Task: estimate the DFT (PBEsol) result for intermetallic SrLi2Au2Al2 in R-3m.
Answer: calculated energy band gap 0.00 eV

Q: What does DFT (PBEsol) give for intermetallic Ti5Rh4Pt in P4/mmm?
A: The elastic modulus C33 is 279.7 GPa, the elastic modulus C44 is 60.38 GPa, the Poisson's ratio (Voigt–Reuss–Hill average) is 0.380, the polycrystalline longitudinal sound velocity is 5.393 km/s, the polycrystalline shear wave velocity is 2.369 km/s and the elastic-constant Debye temperature T_D is 326.1 K.

Q: What does r2SCAN meta-GGA give for yttrium sulfide in Fddd (biaxial ε_∥ = +2%, (001) plane)?
A: The calculated energy band gap is 2.21 eV.
When unstrained Y2S3 (monoclinic, P21/m) is measured, the band gap is 2.58 eV.

Q: What does EAM (force field) give for Fe2Co5 in Immm?
A: The mean atomic volume is 11.2 A^3/atom.

Task: estimate the DFT (PBEsol) result for intermetallic Sc2FeIr in P4/mmm.
Answer: crystallographic density D_x 9.034 g/cc, ⟨d_NN⟩ 2.722 Å, lattice constant a 4.457 Å, cell length c 3.127 Å and mean distance between the scandium site and the 8 closest atoms 2.722 Å

Q: What does HSE06 hybrid DFT give for Au2AgK2FrAs2 in C2/m?
A: The onset of the high-absorption region (α ≥ 10/μm) is 2.320 eV, the reflectance at 589 nm is 28.59 %, the real part of the complex refractive index at 589 nm is 3.288, the optical extinction coefficient at a wavelength of 589 nm is 0.175, the real part of the complex refractive index at 193 nm is 1.242 and the optical extinction coefficient at a wavelength of 193 nm is 1.217.

Q: What does MACE-MPA-0 (machine-learned potential) give for Ti4PdPtNi2Si4 in Pm?
A: The heat of formation is -0.74 eV/atom.

Task: estimate the DFT (PBEsol) result for LaFeO3 in R-3c (spins parallel).
Answer: mean atomic volume 11.1 A^3/atom
Experimentally, LaFeO3 (Pnma) has a volume of 12.14 Å³/atom (275 K, diffraction).

Q: What does PET-MAD-S 1.6 (machine-learned potential) give for MoAsP in Pca21 (biaxial ε_∥ = -1%, (001) plane)?
A: The mean atomic volume is 15.9 A^3/atom.

Q: What does r2SCAN meta-GGA give for pilsenite (Bi4Te3)?
A: The lattice constant a is 4.468 Å, the cell length c is 43.71 Å, the crystallographic density D_x is 8.033 g/cc and the ⟨d_NN⟩ is 3.103 Å.
Measurements on it find a = 4.446, c = 41.94 Å (pilsenite, X-ray diffraction) and a density of 8.45 g/cm³ (pilsenite).

Q: What does DFT (PBEsol) give for Cu4P6N12O in I-43m?
A: The D(E) averaged from about 0.4 eV below to about 0.4 eV above E_F is 0.519 states/eV per atom, the spin polarization ratio near the Fermi energy is -31.24 % and the maximum local spin moment is 0.507 μB.

Task: estimate the rev-vdW-DF2 result for Ta2WVTe8 in P3m1 (-1.6% biaxial strain in the (0001) plane) (remark: doubtful).
Answer: magnetic moment per atom 0.07 μB per atom

Q: What does HSE06 hybrid DFT give for chalcopyrite silver aluminum sulfide (+2% (100) biaxial strain, out-of-plane dimension fixed)?
A: The calculated energy band gap is 3.02 eV.
As measured, unstrained AgAlS2 (I-42d) has a band gap of 3.19 eV (single crystal, 300 K, thermoreflectance).

Task: estimate the rev-vdW-DF2 result for Ga2Te2S3 in C2/m.
Answer: heat of formation -0.36 eV/atom

Task: estimate the r2SCAN meta-GGA result for intermetallic Sc3RhCu2Al3 in P-62m.
Answer: D(E) averaged from about 0.2 eV below to about 0.2 eV above E_F 0.758 states/eV per atom

Q: What does PET-OMat-S (machine-learned potential) give for intermetallic Sr2RhAl in R3m?
A: The B_0 is 31 GPa.